DFT results

BiCuSrS3 (P2_1/m, No. 11) was studied in GGA-PBEsol, where its formation energy from the elements equals -1.0 eV atom⁻¹.

Within r²SCAN, In4Cr2SeS7 (Cm, No. 8) is found to have a formation energy from the elements of -0.8 eV atom⁻¹.

SnSc5Te5 (C2/m, No. 12) was studied in r²SCAN, where its unit-cell parameter a equals 13.12 Å, its unit-cell edge length b equals 5.883 Å, its unit-cell edge length c equals 8.275 Å, its mass density equals 5.377 g/cm³, its average nearest-neighbor distance equals 2.909 Å and its β (conventional cell) equals 108.4 °.

I substituting for Se (site 6 of 8) in HfZrTa2Se8 (Cm) (1 in 16) was studied in LDA, where its density of electronic states g(E) within roughly 0.4 eV on either side of the Fermi level equals 0.417 states/eV per atom.

Within GGA-PBEsol, a (10-11)-oriented film of Sr7Ba2 (roughly 10 Å in thickness, a {811} face of the cubic parent, outermost strontium substituted with europium) is found to have a WF of 2.5 eV.

The (001) surface of V2Al3 (P4132) (10.0 Å film) was studied in LDA, where its density of electronic states g(E) within roughly 0.2 eV on either side of the Fermi level equals 0.833 states/eV per atom.

The (100) surface of Cs3VO2S2 (Imm2) (9.8 Å film) was studied in GGA-PBEsol, where its electron affinity equals 2.6 eV.

A neutral native Cu interstitial in CuAg2BaF8 (I-4, No. 82) (24-atom supercell, referenced to the pure elements) was studied in r²SCAN (remark: doubtful: the cell, or its vacuum, may be too small for this result), where its defect formation energy equals -2.0 eV.

Within HSE06, a Sc-on-Ca substitution (17-fold site) in CaSi3 (I4/mmm, No. 139) (1 in every 16 substituted) (remark: doubtful: it includes the strain energy of another functional's geometry) is found to have a substitutional energy of 0.0 eV.

Within MACE-MPA-0 (machine-learned potential), Al5Ni (P4/mmm, No. 123) is found to have a lowest optical-branch frequency at the BZ center (negative for an imaginary mode) of 72.01 cm^-1.

A two-dimensional structure of CuC4N2H4Cl2 was studied in GGA-PBEsol, where its electron affinity equals 4.8 eV.

Within GGA-PBEsol, Pt substituting for Ag in Au6Ag2Zn3 (C2/m) (1 in 6) is found to have a substitutional energy of -0.2 eV.

ZnBeTe2 (Pmc2_1, No. 26) was studied in r²SCAN, where its bulk modulus equals 55 GPa.

Within rVV10, neutral C on the Cu site in Cu2PtC6N8H6 (P-3m1, No. 164) (69-atom supercell) (remark: doubtful: the cell isn't fully relaxed) is found to have a total magnetic moment per cell of 1 μB and a max. atomic spin moment ms of 0.597 μB.

Within r²SCAN, Al2Ga4N5P (Cm, No. 8) is found to have a unit-cell parameter a of 12.13 Å, a unit-cell edge length b of 3.269 Å and a unit-cell edge length c of 7.765 Å.

A two-dimensional structure of TiGeTe4 was studied in HSE06, where its electron affinity equals 3.9 eV.

Within r²SCAN+D3(BJ), a two-dimensional structure of TaHf2S3Se3 (R3, No. 146) (2L) is found to have an average nearest-neighbor distance of 2.533 Å, a vertical distance between the top and bottom atoms of 9.135 Å and a mean interlayer distance of 6.074 Å.

Within PET-OMat-S (machine-learned potential), Co12MoTaTi2 (Fmm2, No. 42) is found to have a polycrystalline transverse sound velocity of 3.105 km s⁻¹ and a Debye temperature from elastic constants of 454.7 K.

Within HSE06, MnFe2Ni2 (P4/mmm) is found to have a density of electronic states g(E) within roughly 0.4 eV on either side of the Fermi level of 0.385 states/eV per atom, a near-EF spin polarization of -45.47 % and a max. atomic spin moment ms of 3.928 μB.

Within GW (G0W0@HSE06), neutral S on the Se site (site 3 of 3) in PtZrSSe3 (Pm, No. 6) (24-atom supercell) is found to have a theoretical largest energy gap near the Fermi level of 1.209 eV and a theoretical E_gap (HOMO-LUMO) of 1.209 eV.

When CuSiO3 (dehydrated dioptase, R-3) is measured, the band gap is 3.52 eV (powder, 300 K, UV-VIS reflectance). Within PBEsol+SOC, copper metasilicate (CuSiO3) (Pmma, No. 51) (remark: not the ground state) is found to have a theoretical largest energy gap near the Fermi level of 1.586 eV and a theoretical E_gap (HOMO-LUMO) of 0.295 eV.

Within GGA-PBEsol, a (101) slab of ZnCuHf4 (P4/mcc, No. 124) (3.9 Å thick film) is found to have a theoretical band-gap energy of 0.0 eV.

A Cd-on-Zn substitution (site 2 of 3) in Zn5Ba (Cmcm, No. 63) (1 in every 20 substituted) was studied in GGA-PBEsol, where its substitutional energy equals 0.2 eV.

Within GGA-PBEsol, a (010)-oriented film of silver aluminum telluride (AgAlTe2) (roughly 9 Å in thickness, a {110} face of the cubic parent, outermost tellurium substituted with sulfur) is found to have an average nearest-neighbor distance of 2.363 Å, a vertical distance between the top and bottom atoms of 5.883 Å and a substituent–host nearest-neighbor distance in the film of 2.175 Å.

A (100)-oriented film of AlNiCoRu (roughly 7 angstroms thick) was studied in GGA-PBEsol, where its WF equals 4.7 eV.

Pt substituting for Mn in MgMn2O4 (Fddd) (1 in 8) was studied in HSE06, where its theoretical largest energy gap near the Fermi level equals 2.377 eV, its theoretical E_gap (HOMO-LUMO) equals 2.377 eV, its total magnetic moment per cell equals 3 μB and its max. atomic spin moment ms equals 3.485 μB.

MoWB (P4/mbm) was studied in HSE06, where its theoretical band-gap energy equals 0.0 eV.

Pb6SeS5 (P-62m) was studied in r²SCAN, where its theoretical band-gap energy equals 0.2 eV.

Within vdW-DF2, Sc5SiS5 (C2/m, No. 12) is found to have a density of electronic states g(E) within roughly 0.4 eV on either side of the Fermi level of 0.240 states/eV per atom.

Within TM, Fe substituting for Cu in Cu2CdSiS4 (Pmn21) (1 in 8) is found to have a total magnetic moment per cell of 3.001 μB and a max. atomic spin moment ms of 2.574 μB.

Within AM05, a neutral Mn-on-Co antisite in MnCo2Al3 (P4/mmm) (24-atom cell, from the pure elements) (remark: doubtful: it includes the strain energy of another functional's geometry) is found to have a defect formation energy of 1.0 eV.

ordered Ta0.5Nb0.5C (R3m, No. 160) was studied in GGA-PBEsol, where its bulk modulus equals 321 GPa.